When Si3I3Br4 [P-1, No. 2] is calculated with r2SCAN+D4, the E_f is -0.58 eV atom⁻¹.
When MnZrSi [P4/nmm, No. 129] is calculated with r2SCAN+rVV10, the net magnetization is 0.00 μB/atom.
When cubic Rb2GeF6 is calculated with PBE0, the E_f is -2.89 eV atom⁻¹.
When NiCuNaF6 [Pc, No. 7] is calculated with r2SCAN+U, the computed minimum direct band gap is 1.57 eV.
We ran r²SCAN on MnZn3S4 [P3m1, No. 156] and found that its largest atomic magnetic moment is 4.10 Bohr magnetons, its saturation magnetization is 0.00 T and its min(E_non-FM) − EFM is -132 meV per magnetic atom.
We ran r2SCAN+U on TiBaF6 [R-3m, No. 166] and found that its volumetric mass density is 4.34 g/cc and its formation energy ΔEcp relative to the most competing phases is -95 meV/atom.
We ran r2SCAN+U on delafossite CuCoO2 [R-3m] and found that its bulk modulus B is 205 GPa.
We ran GGA-PBE on Cu2Sb-type MnAlGe [P4/nmm] and found that its volumetric mass density is 5.73 g/cc, its formation energy ΔEcp relative to the most competing phases is -20 meV/atom, its atomisation energy per atom is 3.88 eV atom⁻¹ and its density of states at the Fermi level is 0.50 per eV per atom. Experimentally, MnAlGe (P4/nmm) has a density of 5.65 g/cm³ (tetragonal).
When AgErSe2 [P212121] is calculated with r²SCAN, the cell volume per atom is 24.3 Å^3/atom. As measured, it has a volume of 24.69 Å³/atom (diffraction).
We ran r2SCAN+U, with Eu²⁺ and U = 5 eV on Bi2Eu3S6 [C2/m, No. 12] and found that its lowest empty 4f level in r2SCAN+U is 10.7 eV and its r2SCAN+U energy of the highest occupied 4f state is 0.6 eV.
When GaSO4F [C2/c, No. 15] is calculated with r2SCAN+rVV10, the modulus of rigidity (G) is 55 GPa and the tensile modulus is 137 GPa.
We ran r²SCAN on SnCuY [P63mc, No. 186] and found that its E_f is -0.67 eV atom⁻¹.
We ran r2SCAN+U+rVV10 on VCrTeBr3 [C2/m, No. 12] and found that its cell volume per atom is 26.3 Å^3/atom.
We ran r²SCAN on Cr5GaGe2 [I4/mcm] and found that its cell volume per atom is 14.7 Å^3/atom.
We ran GGA-PBE on AcGe2 [P6/mmm, No. 191] and found that its net magnetization is 0.00 μB/atom.
When PbAgSF [P63mc, No. 186] is calculated with r2SCAN+rVV10, the volumetric mass density is 7.22 g/cc, the formation energy ΔEcp relative to the most competing phases is 135 meV/atom and the atomisation energy per atom is 3.60 eV atom⁻¹.